melt-quenched amorphous InGaZnO4 (quench rate 270 K/ps), O vacancy (charge +1; the missing O was bonded to 2 In and 2 Zn; nearest metals Zn at 1.8 Å, In at 2.0 Å, Zn at 2.1 Å, In at 2.4 Å and Ga at 3.4 Å)
functional: HSE06
remark: not checked against measurements; a learned potential made the glass; it may ionize in a larger cell
E(q) − [E(q+1) + E(q−1)]/2 (positive means charge state q is never stable): 0.61 eV

thermal ALD of RhAl on Al/Rh-terminated RhAl(110) from Rh(acac)(CO)2, then AlH3(N(CH3)3), doses: 10 Pa for 2 s then 100 Pa for 10 s, with 5 s purges, acac: acetylacetonate
functional: a mean-field microkinetic model on RPBE//rev-vdW-DF2 (worse than guessing on published processes)
remark: this model missed its lab check; the model has no sink for the precursor's carbon, so any that stays limits growth; saturation is unsure, as dense layers rebuild the surface; the cycles deposit an excess of the co-reactant's metal, with solid C favoured; the co-reactant alone keeps depositing its own metal
net Al deposition per ALD cycle at 400 °C: 1.1e+07 atoms/nm²
net Rh deposition per ALD cycle at 400 °C: 0.022 atoms/nm²

pair of neutral In and I atoms in vacuum, lowest electronic state found, head-on collision, vs. center-of-mass energy
functional: scalar-relativistic r²SCAN
remark: not checked against measurements
distance of closest approach at 1 eV: 2.051 angstrom
distance of closest approach at 3 eV: 1.967 angstrom
distance of closest approach at 10 eV: 1.787 angstrom
distance of closest approach at 30 eV: 1.546 angstrom
distance of closest approach at 100 eV: 1.252 angstrom
distance of closest approach at 300 eV: 1.000 angstrom

F ligand loss on Al/Co-terminated CoAl(110) (Al(CH3CH(CH2)CH3)F2* → Al(CH3CH(CH2)CH3)F* + F*)
functional: harmonic transition-state theory on optB88-vdW//rev-vdW-DF2
remark: the same calculation in rev-vdW-DF2 missed its lab check on barriers
200 °C forward rate constant, log10(k/s⁻¹): 5.6
300 °C forward rate constant, log10(k/s⁻¹): 6.9
400 °C forward rate constant, log10(k/s⁻¹): 7.9
300 °C reverse rate constant per site at unit coverages, log10(k/s⁻¹): 12.0
log10 of the reaction probability per gas-surface collision at 300 °C: 0.0

2-atom Pt cluster on TiN(111) terminated by a complete O layer at the positions of the next N layer, adsorption only, no surface reaction
functional: RPBE
remark: the same calculation in r2SCAN+rVV10 missed its lab check; rests on an intact structure that is metastable against reacting with the surface; the heaped form may be barely stable, or a saddle; an idealized termination
energy of the heaped or upright form less the flat-lying form: -0.39 eV

amorphous In-Ga-Zn oxide (In:Ga:Zn = 2:2:1), Zn atom (bonded to 4 O; 2.56 Å from the defect) at interstitial H (charge -1; as a hydroxyl; nearest metals Ga at 2.4 Å, Zn at 2.6 Å, Zn at 2.6 Å, In at 2.8 Å and Ga at 2.9 Å)
functional: r2SCAN
remark: such values missed their lab check; a learned potential made the glass; it may ionize in a larger cell; metals trap two of the electrons, and in HSE06 such forms are almost never as stable as charge +1; the sign means little, as η is near 1
⁶⁷Zn quadrupolar coupling constant C_Q: -14.2 MHz
electric field gradient asymmetry parameter: 0.99

single B adatom on the Co(0001) surface
functional: transition-state theory on RPBE
remark: the same calculation in r2SCAN+rVV10 missed its lab check on barriers; only a scale, as the barrier is under 3 kT
site-to-site jump frequency per path along the easiest direction at 250 °C: 4.6e+11 s⁻¹
site-to-site jump frequency per path along the easiest direction at 400 °C: 8.8e+11 s⁻¹

non-crystalline In-Ga oxide of metal composition In:Ga = 3:1, In atom (with a share of the trapped electrons; neighbours O at 2.12, 2.12, 2.20 and 2.30 Å; nearest metal In at 2.84 Å; 4.92 Å from the defect) at interstitial H (charge -1; as a hydroxyl; nearest metals In at 2.6 Å, In at 2.7 Å, In at 2.8 Å, In at 2.9 Å and In at 3.1 Å)
functional: LAK ΔSCF on r²SCAN geometries
remark: not checked against measurements; a learned potential made the glass; it may ionize in a larger cell; metals trap two of the electrons, and in HSE06 such forms are almost never as stable as charge +1; without the cell's charged background, about 0.2 eV higher per unit of positive charge
ΔBE(In 3d) relative to the In mean in the defect-free film: -0.30 eV

Ni3Sb in Pmmn, with the a axis shorter than b
functional: r2SCAN
a-axis lattice constant: 4.2447 angstrom
b: 5.2729 angstrom
c-axis lattice parameter: 4.479 angstrom
experimental value: a = 4.301, b = 5.35, c = 4.526 Å (diffraction, on the paper's own axes)

vacancy on an N site in a stack of m-HfO2(001) with TaN(001) electrodes on both sides, electrode side of interface 1, 4.2 Å from the interface, 6 Ta neighbours, 7.5×10¹³ /cm²
functional: PBEsol
remark: one site in one model; not checked against measurements
ΔEf at the gate-electrode Fermi level, N2 molecules as reference: 1.71 eV

the gas-phase dissociative electron attachment e⁻ + AsCl2(SMe) → AsCl(SMe)⁻ + Cl
functional: B2GP-PLYP-D3(BJ)//ωB97X-D3(BJ)
remark: not checked against measurements
0 K thermochemical limit for the reaction: 1.36 eV

(101) surface of α-cristobalite SiO2 with a single-silanol density of 4.9 nm⁻², W atom (in F4HOW; bonded to O and 4 F, and to O of the surface) of the adsorbed product of the step O-WF5* + H2O → O-WF4(OH)* + HF (earlier: WF6 binds at O-H and loses F as HF), coverage 0.61 × 10¹⁴ cm⁻²
functional: r²SCAN on r²SCAN+rVV10 geometries
remark: the product may have lower forms; less sure, as electrons probably drifted into a level that the hole pulls down
q_Bader(W) with the core hole (hole charge included): 3.19 e
gain in QTAIM electron population of the adsorbate due to the core hole (exaggerates the charge transfer): 0.40

wurtzite GaN with Lu on 8.33% of the cation sites, stress-free, one quasi-random Ga44Lu4N48 cell
functional: HSE06
remark: not checked against measurements
ε11^S (static, ⊥ c): 9.54
εzz (static, z ∥ c) at constant strain: 10.88

HfF4(100), reaction Hf* + 4 F* + 2 CF3COOH(g) → Hf vacancy + HfF2(CF3COO)2(g) + 2 HF(g) at a top Hf atom (originally bonded to 6 F), simulation cell with a 1.52 nm² cross-section parallel to the surface
functional: rev-vdW-DF2//r²SCAN+rVV10
remark: r2SCAN+rVV10 missed its lab check on which materials etch
overall reaction energy per atom removed: 3.20 eV

S-substitutional Hf in freestanding ML 2H-WS2
functional: HSE06
thermodynamically stable charge state with the Fermi level at mid-gap: 0.00 e
most positive stable charge state: 1 e
stable charge state, min.: 0.00 e

zinc-blende GaAs in F-43m, interstitial C, charge +1, spin 1/2, about C2v symmetry, nucleus: As with 4 Ga at 2.36 to 2.48 Å, 3.53 Å from the atom with the most spin, mean of 2 alike
functional: r²SCAN on HSE06 geometries
⁷⁵As NQCC: 40.8 MHz
∫(ρ↑ − ρ↓) dV over the atom's Voronoi cell: 0.025 electrons

monoclinic Al7InN8 in Cm, no. 8, interstitial C atom, ordered alloy
functional: DD-RSH-CAM
remark: a lower state may be missing; this method missed its lab check
highest stable charge state: 4 e
lowest charge state that is stable: -2 e

Ir(111)-(2×2) with 0.25 ML of O in fcc sites, Cl atom (bonded to 2 Ir of the surface) of reacted SiMeCl3 (split into CH3Cl2Si (on Ir and O) and Cl (on Ir)), coverage 0.98 × 10¹⁴ cm⁻²
functional: RPBE ΔSCF on r²SCAN+rVV10 geometries
remark: its lab check passed, but had no case like this; other products may be lower
binding energy Eb of the chlorine 2p3/2 level with respect to the Fermi energy after calibration to one experimental line: 198.19 eV

solid Y(C12H19N2)(C5H5)2 (C12H19N2 has SMILES CC(C)[N-]C(NC(C)C)=C1C=CC=C1), molecular solid, P21/c, 4 f.u. per primitive cell
functional: rev-vdW-DF2
average Y–N bond length: 2.510 angstrom
average Y–C bond length: 2.744 angstrom
shortest non-bonded C...H distance between molecules: 2.58 angstrom
closest intermolecular H···H contact: 2.23 angstrom
closest intermolecular C···C contact: 3.58 angstrom

pair of neutral N and Pt atoms in vacuum, lowest electronic state found, interaction energy divided by the bare nuclear Coulomb repulsion
functional: scalar-relativistic r²SCAN
remark: not checked against measurements; lacks spin-orbit coupling, which matters here
interatomic screening function at 1.4 Å separation: -0.000172
interatomic screening function at 1.5 Å separation: -0.000591

gas-phase dissociative ionization e⁻ + Si(NMe2)(OMe)3 → Si(NMe2)(OMe)2 + OCH3⁺ (rearranged) + 2 e⁻
functional: r²SCAN-D4//ωB97X-D3(BJ)
remark: not checked against measurements
0 K thermochemical limit for the reaction: 12.32 eV

pair of neutral Rb and Cs atoms in vacuum, lowest electronic state obtained, classical binary collision, repulsive part of the potential only, rubidium on cesium at rest, incident energy in the lab frame
functional: scalar-relativistic r²SCAN
remark: not checked against measurements
nuclear stopping power per unit atomic number density at 164 eV: 487 eV Å²
nuclear stopping power per unit atomic number density at 493 eV: 853 eV Å²
nuclear stopping power per unit atomic number density at 1643 eV: 1480 eV Å²
nuclear stopping power per unit atomic number density at 4929 eV: 2340 eV Å²

fluorinated α-Al2O3(0001), with 15.3 bridging F per nm², etch step *AlF3 + *O + HF(g) + H2O(g) → *AlF3-F + *O-H + H2O(g) (HF splitting its H-F bond over AlF3 and O, with H2O as the proton's relay), computational cell spanning 1.37 nm² in the surface plane
functional: RPBE//r²SCAN+rVV10
remark: not checked against measurements; a lower path may exist; a surface atom is also pulled from its site
ΔE‡ relative to the adsorbed reactants: 3.52 eV
transition-state energy minus the sum of the isolated reactant energies: 3.31 eV
reverse activation barrier with respect to the adsorbed final state: 3.47 eV

gas-phase dissociation BCl2(NEtMe) → BCl2 + NEtMe
functional: ωB97M-V//ωB97X-D3(BJ)
remark: not checked against measurements
BDE at 0 K: 5.40 eV